Calculated properties

InTlS₂-II [R3̄m] / DFT-PBEsol / cell length a: 3.838 Å / c-axis length: 21.92 Å / ρ: 6.829 g/cm3 / mean NN distance: 2.764 Å / minimum interatomic distance: 2.641 Å [experiment: a = 3.819, c = 22.227 Å (diffraction)]
HgZnSSe [Pmm2], indium-on-mercury substitution, 1 of 8 replaced / DFT-r2SCAN / cell length a: 4.054 Å / b: 4.117 Å / c-axis length: 5.881 Å / avg. dopant–NN distance (4 neighbors): 2.566 Å / relative variation of the volume per atom: 1.113 %
Ca₄Te₃Se [Pm3̄m], sulfur-on-selenium substitution, 1 of 4 replaced / DFT-PBEsol / cell length a: 6.195 Å / avg. dopant–NN distance (6 neighbors): 3.031 Å / relative variation of the volume per atom: -0.534 %
Sn2HfGeN4 [Cm], V substituting for Ge, 1 in 4 / DFT-PBE / cell length a: 9.530 Å / b: 5.913 Å / c-axis length: 5.347 Å / avg. dopant–NN distance (4 neighbors): 1.879 Å / relative variation of the volume per atom: 0.090 %
Al₃Ga₃N₅P [P3m1] / DFT-PBE / cell length a: 3.268 Å / c-axis length: 16.18 Å
Pt₂NbSi₃ [Pmc2₁] / DFT-PBEsol / cell length a: 3.553 Å / b: 9.286 Å / c-axis length: 5.485 Å
MgCd4STe4 [Cm], As substituting for Te (site 2 of 4), 1 in 20 / DFT-r2SCAN / cell length a: 14.95 Å / b: 4.500 Å / c-axis length: 11.05 Å / avg. dopant–NN distance (4 neighbors): 2.587 Å / relative variation of the volume per atom: -0.960 %
2H-SiC [P6₃mc], antimony-on-silicon substitution, biaxial ε_∥ = -0.75% on (0001), 25% Sb / DFT-PBEsol / cell length a: 3.052 Å / c-axis length: 5.776 Å / avg. dopant–NN distance (4 neighbors): 2.315 Å / relative variation of the volume per atom: 13.90 %
Ga2TeSe [P63mc] / r²SCAN+D3(BJ) / cell length a: 3.918 Å / c-axis length: 16.52 Å / ρ: 5.232 g/cm3 / mean NN distance: 2.495 Å / mean interlayer distance: 8.260 Å
L10 GaMn [P4/mmm], molybdenum-on-manganese substitution, biaxial ε_∥ = +1.5% on (001), 6.25% Mo / DFT-PBEsol / cell length a: 2.727 Å / c-axis length: 3.551 Å / avg. dopant–NN distance (12 neighbors): 2.698 Å / relative variation of the volume per atom: 1.179 %
Al₂InSb₃ [P3m1] / DFT-PBE / cell length a: 4.486 Å / c-axis length: 11.00 Å / ρ: 4.628 g/cm3 / mean NN distance: 2.714 Å / minimum interatomic distance: 2.681 Å
rock-salt SrSe / DFT-PBEsol / cell length a: 6.204 Å / ρ: 4.633 g/cm3 / mean NN distance: 3.102 Å / average bond length from Se to its 6 closest atoms: 3.102 Å [experiment: a = 6.23 Å (cF8), density 4.53 g/cm³ (NaCl type, calculated (X-ray) density)]
WC-type TaC / DFT-PBE / cell length a: 3.053 Å / c-axis length: 2.881 Å
HAlO₂, nanosheet / DFT-PBEsol / cell length a: 2.881 Å / b: 3.659 Å / height difference Δz between the highest and lowest atoms: 5.256 Å / average O nearest-neighbor distance: 1.414 Å
RuZrSr₂O₆ [I4/m], fluorine-on-oxygen substitution (6-fold site), 16.7% F doping / DFT-r2SCAN / cell length a: 5.715 Å / c-axis length: 8.222 Å / avg. dopant–NN distance (2 neighbors): 2.213 Å / relative variation of the volume per atom: 2.954 %
6R-CaSi₂ [R3̄m], cadmium-on-calcium substitution, 1 of 8 replaced / DFT-r2SCAN / cell length a: 3.839 Å / c-axis length: 30.57 Å / avg. dopant–NN distance (7 neighbors): 3.001 Å / relative variation of the volume per atom: -0.687 %